Calculations on hexagonal RhTiGe (P63/mmc) with DFT-r2SCAN yield a resistivity times mean free path, ρλ (along c) of 4.311 10⁻¹⁶ Ω m².

Calculations on trigonal K3H2Br (P-3m1) with SevenNet-0 (machine-learned potential) yield a volume of 28 Å³/atom.

Calculations on hexagonal CuTaGe (P63/mmc) with DFT (LDA) yield a volume of 14 Å³/atom.

With HSE06+D3(BJ), we obtain for Bi2Cl2I3Br (P1) a formation energy of -0.9 eV/atom.

With DFT-PBEsol, we obtain for monoclinic Ga3AlSe6 (Cm) a static dielectric constant of 9.

Calculations on K4NaLi3S2Se2 (Fmm2) with vdW-DF-cx yield a volume of 24 Å³/atom.

With mBEEF, we obtain for monoclinic SrGeV2O8 (C2/m) a formation energy of -2.6 eV/atom.

Calculations on rhombohedral magnesium carbodiimide (R-3m) ((11-20) plane strained biaxially by -1%) with HSE12s yield a calculated band gap of 5.3 eV.

With rVV10, we obtain for Y3ScO (Pm-3m) a volume of 23 Å³/atom.

With DFT-HSE06, we obtain for orthorhombic RhRu7 (Cmm2) a density of states within about 0.2 eV of the Fermi level of 0.693 states/eV per atom.

With DFT-PBEsol, we obtain for tetragonal ZnK2O2 (I4/mmm) an elastic constant C33 of 96.29 GPa, an elastic constant C44 of 9.53 GPa, a Poisson's ratio (Hill average) of 0.304, a longitudinal speed of sound in a polycrystal of 4.254 km/s, a transverse speed of sound in a polycrystal of 2.257 km/s and an elastic Debye temperature of 277.4 K.

Calculations on orthorhombic copper metagermanate (Pmma) with CHGNet 0.3.0+D3(BJ) (machine-learned potential) (remark: not the ground state) yield a lowest optical phonon at the zone centre (negative if imaginary) of 46.64 cm⁻¹.

Calculations on monoclinic Al2Ag2STeSe2 (C2) with PET-MAD-S 1.6 (machine-learned potential) yield a formation energy of -0.7 eV/atom.

Calculations on tetragonal GdTeSe2O (P4/nmm) (+1.2% shear, axes [100] and [001]) with PBEsol+SOC yield a density of states within about 0.2 eV of the Fermi level of 0.144 states/eV per atom, a largest spin moment on one atom of 6.732 μB and a largest orbital moment on one atom, in size of 0.022 μB.

With DFT-r2SCAN, we obtain for trigonal In4P2BiSb (P3m1) (remark: without LO-TO splitting) a highest zone-center phonon frequency of 308 cm-1.

Calculations on hexagonal TlLuSSe (P-6m2) with DFT-r2SCAN yield a lowest optical phonon at the zone centre (negative if imaginary) of 32.29 cm⁻¹, a mean electronic relative permittivity of 7.145, a long-wavelength refractive index (mean over directions) of 2.673 and a birefringence (extraordinary less ordinary index) of 0.142.

With PET-OMAD-S (machine-learned potential), we obtain for orthorhombic SnCu2Te3 (Imm2) ((010) plane strained biaxially by +3%) (remark: without LO-TO splitting) a highest zone-center phonon frequency of 171 cm-1.

With DFT-HSE06, we obtain for ScRhNiLi (F-43m) a density of states within about 0.2 eV of the Fermi level of 0.256 states/eV per atom, a mean Fermi velocity of 8.555 10⁵ m/s, a shear modulus (Hill average) of 43.00 GPa, a Young's modulus (Hill average) of 114.3 GPa, an elastic constant C11 of 154.9 GPa and an elastic constant C12 of 89.80 GPa.

With DFT-PBEsol, we obtain for orthorhombic AlWNb6 (Cmmm) a volume of 17 Å³/atom.

With PET-OMAD-S (machine-learned potential), we obtain for rhombohedral Al5As2Sb3 (R-3m) (-3% biaxial strain parallel to (11-20), zero out-of-plane strain) a lowest optical phonon at the zone centre (negative if imaginary) of 58.96 cm⁻¹.

With DFT-PBEsol, we obtain for orthorhombic AgYBaSSe2 (Cmcm) a mean electronic relative permittivity of 7.518 and a long-wavelength refractive index (mean over directions) of 2.742.

Calculations on VCr2 (I4/mmm) with TM yield a volume of 12 Å³/atom.

With MACE-MPA-0+D3(BJ) (machine-learned potential), we obtain for Ge2Bi2TeSe5 (Cm) a shear modulus (Hill average) of 14.16 GPa, a Young's modulus (Hill average) of 36.30 GPa, a highest zone-centre vibration of the computed cell of 288.2 cm⁻¹, an energy of mixing from GeBiTe3 and GeBiSe3 in the P-31m structure of 5.409 meV/atom and a Poisson's ratio (Hill average) of 0.282.

Calculations on MgZr2N (R-3m) with DFT-r2SCAN yield a calculated band gap of 0.0 eV.

With DFT (LDA), we obtain for rhombohedral YAsO3 (R3m) a formation energy of -2.7 eV/atom.

Calculations on Sn5S3Se2 (Immm) (on the lattice of Pb5S3Se2) with DFT-PBEsol yield a mean distance to the nearest neighbour of 2.960 Å and a mean distance from the Sn site to its 6 nearest neighbours of 2.992 Å.

Calculations on orthorhombic ZnIrMg (Amm2) with DFT-HSE06 yield a calculated band gap of 0.0 eV.

Calculations on orthorhombic GaInCu2Se2S2 (Fmm2) with DFT-r2SCAN yield a calculated band gap of 0.4 eV. As measured, GaInCu2Se2S2 (alloy, I-42d) has a band gap of 1.56 eV (nanostructure, 295 K, optical absorption).

Calculations on monoclinic Zn3Ca2Se3TeS (Cm) with DFT-HSE06 yield a volume of 26 Å³/atom.

Calculations on tetragonal SnTiO4 (I41md) with DFT-HSE06 yield a volume of 11 Å³/atom.

Calculations on orthorhombic Ru2MoNb3 (Cmmm) with PET-OMat-S (machine-learned potential) yield a volume of 16 Å³/atom.

With PET-OMAD-S+D3(BJ) (machine-learned potential), we obtain for monoclinic Bi2SeTe2 (C2/m) a volume of 30 Å³/atom.